Calculated properties

[hybrid DFT (HSE06)] BaMgF₄ (Cmc2₁, no. 36): calculated energy band gap = 9.4 eV; vs measured: optical gap 9.5 eV (absorption onset from transmission and excitation spectra)
[DFT (r2SCAN)] Sr₂RhGe (P4/nmm, no. 129): net magnetic moment μ = 0.0 μB per atom
[Boltzmann equation in r2SCAN+rVV10] SrCd₂As₂ (P3̄m1, no. 164): isotropically averaged lattice contribution to the thermal conductivity at room temperature (vdW-corrected r2SCAN) = 3.24 W/m-K
[DFT (r2SCAN)] LiRhPdSn (F4̄3m, no. 216): average volume per atom = 15 A^3/atom
[hybrid DFT (HSE06)] BN (P6₃/mmc, no. 194): calculated minimum direct energy gap = 5.48 eV; vs measured: BN (hexagonal (h-BN), P63/mmc): smallest direct gap 6.45 eV (film, doped, 300 K, photocurrent excitation spectroscopy)
[DFT (r2SCAN)] LaOsSi (P4/nmm, no. 129): formation energy = -0.7 eV atom⁻¹
[r2SCAN+rVV10] ordered Cs₀.₅Li₀.₅Br₀.₅Cl₀.₅ (P4/nmm, no. 129): net magnetic moment μ = 0.0 μB per atom
[rev-vdW-DF2] Ta₂WB₆ (P6/mmm, no. 191): ρ = 12.46 g cm⁻³, energy above the convex hull of competing phases = 90 meV atom⁻¹, density of states at the Fermi level = 0.40 per eV per atom
[r2SCAN+rVV10] NiSc2RuTe2 (I-42d): electron effective mass = 0.91 mₑ
[DFT (r2SCAN)] Ca₂ZnWN₄ (P2₁/m, no. 11): ρ = 5.93 g cm⁻³, cohesion energy = 5.11 eV atom⁻¹
[G0W0 with spin-orbit coupling] Zn(OH)2 (P212121): calculated energy band gap = 6.2 eV
[DFT (r2SCAN)] Cr2SeS2 (C2/c): ρ = 4.55 g cm⁻³, energy above the convex hull of competing phases = 17 meV atom⁻¹, cohesion energy = 4.04 eV atom⁻¹
[DFT (r2SCAN)] CsAlSe₂ (C2/c, no. 15): calculated energy band gap = 3.4 eV
[a learned potential, which relaxed it where DFT didn't] YRhAl (Cmcm, no. 63): volume after relaxation with a machine-learning potential only = 18.95 A^3/atom, formation energy after relaxation with a machine-learned potential only = -0.892 eV atom⁻¹, energy above hull after MLIP-only relaxation = 43 meV atom⁻¹
[r2SCAN+rVV10] KTa(PO₄)₂ (C2/m, no. 12): calculated minimum direct energy gap = 3.93 eV
[isotropic Eliashberg theory in PBEsol] Li₂PdIn (F4̄3m, no. 216): superconducting transition temperature from isotropic Eliashberg theory = 0.1 K